Calculated properties

crystal, symmetry, system, method, atomic volume [Å3/atom], observed
PbRbI2Br, Pmmm, -, PBE+D3(BJ), 42.2, -
Ir3Ni3Cd8, C2/m, +2.4% biaxial strain in the (010) plane, SevenNet-0 (machine-learned potential), 18.0, -
indium antimonide (InSb), P4/nmm, -, DFT-LDA, 26.6, InSb (F-43m): volume 34.12 Å³/atom (diffraction)
Ti-W compound TiW3, C2/m, -2% uniaxial strain along [010], DFT (PBEsol), 15.5, -
Mo2W2S3Se5, P3m1, -, PET-OMat-S+D3(BJ) (machine-learned potential), 18.9, -
VSSe, P3m1, -, PBE+D3(BJ), 17.4, -
Ni-Co-Al compound Ni2Co3Al3, P4mm, -, DFT (PBEsol), 11.6, -
TaWC2, R-3m, -0.8% uniaxial strain along [1-100], DFT (PBE), 10.7, -
AlTi2C MAX phase, P63/mmc, -, DFT (PBE), 14.0, -
titanium cobalt germanide (TiCo6Ge6), P6/mmm, +1% biaxial strain in the (11-20) plane, DFT (PBE), 13.3, -
rubidium tantalum niobium oxide (Rb2TaNbO6), Pmm2, at 5 GPa, CHGNet 0.3.0 (machine-learned potential), 13.4, -
strontium indium cobalt oxide (SrInCoO4), P-6, -, PBE+U, 12.7, -
Y2CoO4, I4/mmm, at 4 GPa, MACE-MPA-0 (machine-learned potential), 12.6, -
sinoite (Si2N2O), -, +1% biaxial strain in the (100) plane, r2SCAN meta-GGA, 12.1, unstrained Si2N2O (Cmc21): volume 11.82 Å³/atom (diffraction)
CdZnS2, P-4m2, -, PET-OMAD-S (machine-learned potential), 21.8, -
Li-Sc-Ga compound LiSc2Ga2, P4/mbm, +2.4% biaxial strain in the (100) plane, r2SCAN meta-GGA, 19.7, -